Simulation summary

GGA-PBE gives CsRbFCl [#99] (+1% uniaxial strain parallel to [110]) a unit cell dimension a of 4.486 Å, a lattice parameter c of 7.121 Å, a ρ_calc of 3.162 g/cm3, an average nearest-neighbor distance ⟨d_NN⟩ of 2.945 Å, a shortest bond length from Rb to its first coordination sphere of 2.699 Å and a longest Rb–neighbour distance in the first coordination sphere of 2.699 Å. GGA-PBEsol predicts that titanium dioxide [#62] (under +0.75% shear between [100] and [010]) has a directional harmonic mean hole mass ⟨1/m_h*⟩⁻¹ of 3.004 m₀, a ΔE vs. the undeformed cell of 0.079 meV per atom and a tangential stress of 0.172 GPa. In the lab, unstrained TiO2 (anatase, I41/amd) shows a hole mass of 0.8 m_e (298 K). GGA-PBE predicts that cubic strontium titanate [#221] (2 GPa) has an electron effective mass m* of 0.54 m₀. In the lab, SrTiO3 (Pm-3m) shows an electron mass of 1.5 mₑ (a cyclotron mass, at a low temperature, by quantum oscillations, on electron-doped single crystals). GGA-PBEsol predicts that Sn2GeSi3N8 [#6] ((001) biaxial strain, ε = -0.5%) has a volume per atom of 12.5 Å^3/atom. PBE+D3 gives copper gallium oxide [#156] (2 GPa) a mean magnitude of the group velocity on the Fermi surface of 1.199 10⁵ m/s, a spin polarisation near the Fermi level of -25.64 % and a largest atomic spin magnetic moment of 0.101 μ_B. GGA-PBEsol predicts that Ti5Mo2C3N4 [#8] ((001) biaxial strain, ε = +1.5%) has a unit cell dimension a of 13.30 Å, a b-axis lattice constant of 3.048 Å, a lattice parameter c of 7.340 Å, a ρ_calc of 6.308 g/cm3, an average nearest-neighbor distance ⟨d_NN⟩ of 2.101 Å and a shortest bond length from Ti to its first coordination sphere of 2.081 Å. GGA-PBE predicts that IrCo2 intermetallic [#71] ((010) biaxial strain, ε = +4.5%) has a unit cell dimension a of 2.745 Å, a b-axis lattice constant of 3.422 Å, a lattice parameter c of 7.997 Å, a ρ_calc of 13.71 g/cm3, an average nearest-neighbor distance ⟨d_NN⟩ of 2.539 Å and a shortest bond length from Co to its first coordination sphere of 2.510 Å. GGA-PBE gives half-Heusler yttrium palladium bismuthide [#216] a volume per atom of 25.4 Å^3/atom. GGA-PBEsol gives HfZrGe2O8 [#82] an electron effective mass m* of 0.83 m₀. WC gives CrTiCN [#8] a mean density of states in a window of roughly ±0.4 eV centred on E_F of 0.394 states/eV per atom and a largest atomic spin magnetic moment of 1.617 μ_B. DFT-LDA gives barium antimonide (BaSb2) [#205] (remark: doubtful: it includes the strain energy of another functional's geometry) an E − E(P21/m) of 573.6 meV per atom. PBE+D3(BJ) gives W3ZrSe8 [Pmm2] a theoretical bandgap energy of 0.00 eV.